Computed values

crystal, space group, theory, result, experiment
Mg2ZnBe3As3H3, R3, PBEsol, density 4.006 g/cc; nearest-neighbor distance averaged over all atoms 1.824 Å; unit-cell edge length a 6.342 Å; lattice constant c 13.16 Å; mean separation ⟨d⟩ between magnesium and its 3 closest neighbors 2.127 Å; mean separation ⟨d⟩ between zinc and its 3 closest neighbors 2.247 Å, -
LuAuSTe, R-3m, rVV10, density 8.235 g/cc; nearest-neighbor distance averaged over all atoms 2.723 Å; unit-cell edge length a 4.482 Å; lattice constant c 36.96 Å; average distance from the Lu site to its 4 nearest neighbors 2.771 Å, -
Mg4PtAu3Ga2, C2, r2SCAN, density 9.211 g/cc; nearest-neighbor distance averaged over all atoms 2.637 Å; unit-cell edge length a 8.925 Å; unit cell dimension b 5.479 Å; lattice constant c 8.545 Å; conventional-cell β 118.1 degrees, -
MnAu7, I4/mmm, PBEsol, density 17.75 g/cc; nearest-neighbor distance averaged over all atoms 2.868 Å; unit-cell edge length a 5.768 Å; lattice constant c 8.065 Å; average distance from the Au site to its 12 nearest neighbors 2.873 Å, -
In3AlN2As2, Cm, PBEsol, density 5.358 g/cc; nearest-neighbor distance averaged over all atoms 2.175 Å; unit-cell edge length a 14.03 Å; unit cell dimension b 3.777 Å; lattice constant c 7.588 Å; conventional-cell β 122.1 degrees, -
AlInGaBSb4, Pm, r2SCAN, density 5.353 g/cc; nearest-neighbor distance averaged over all atoms 2.510 Å; unit-cell edge length a 6.121 Å; unit cell dimension b 4.230 Å; lattice constant c 8.500 Å; conventional-cell β 90.04 degrees, -
RhGe2, Pnnm, r2SCAN, density 8.127 g/cc; nearest-neighbor distance averaged over all atoms 2.485 Å; unit-cell edge length a 5.927 Å; unit cell dimension b 5.965 Å; lattice constant c 2.869 Å; average distance from the Rh site to its 6 nearest neighbors 2.494 Å, -
alpha-Cr2Zr, -, PBEsol, density 7.399 g/cc; nearest-neighbor distance averaged over all atoms 2.636 Å; unit-cell edge length a 7.051 Å; average distance from the Zr site to its 16 nearest neighbors 2.956 Å, a = 7.204 Å (C15); Cr2Zr (phase not stated): density 6.8 g/cm³
Ti3Rh2Pt, P4/mmm, r2SCAN, density 10.08 g/cc; nearest-neighbor distance averaged over all atoms 2.690 Å; unit-cell edge length a 2.901 Å; lattice constant c 10.65 Å; average distance from the Ti site to its 8 nearest neighbors 2.714 Å, -
FePtRhGe, F-43m, PBEsol, density 12.87 g/cc; nearest-neighbor distance averaged over all atoms 2.614 Å; unit-cell edge length a 6.037 Å; average distance from the Pt site to its 8 nearest neighbors 2.614 Å, -
Cu3Au-type Au3Li, -, r2SCAN, density 15.23 g/cc; nearest-neighbor distance averaged over all atoms 2.846 Å; unit-cell edge length a 4.025 Å; average distance from the Li site to its 12 nearest neighbors 2.846 Å, a = 3.973 Å (diffraction)
CaPdAu6, I4/mmm, r2SCAN, density 15.33 g/cc; nearest-neighbor distance averaged over all atoms 2.885 Å; unit-cell edge length a 4.078 Å; lattice constant c 17.30 Å; average distance from the Ca site to its 12 nearest neighbors 2.949 Å, -
In3Al3Sb2As4, P3m1, r2SCAN, density 4.823 g/cc; nearest-neighbor distance averaged over all atoms 2.570 Å; unit-cell edge length a 4.286 Å; lattice constant c 20.96 Å; average distance from the Sb site to its 4 nearest neighbors 2.669 Å, -
SiBr4, I-43m, HSE06+D3, density 2.615 g/cc; nearest-neighbor distance averaged over all atoms 2.189 Å; unit-cell edge length a 7.615 Å; average distance from the Br site to its first coordination shell 2.189 Å, SiBr4 (phase not stated): density 3.292 g/cm³ (202 K)
ZnSc2In, Cmcm, r2SCAN, density 5.479 g/cc; nearest-neighbor distance averaged over all atoms 2.937 Å; unit-cell edge length a 6.898 Å; unit cell dimension b 9.771 Å; lattice constant c 4.858 Å; average distance from the Zn site to its 12 nearest neighbors 3.116 Å, -
Co2Ni2AsP, Imma, r2SCAN, density 8.155 g/cc; nearest-neighbor distance averaged over all atoms 2.200 Å; unit-cell edge length a 4.948 Å; unit cell dimension b 4.980 Å; lattice constant c 11.28 Å; mean separation ⟨d⟩ between phosphorus and its 5 closest neighbors 2.197 Å, -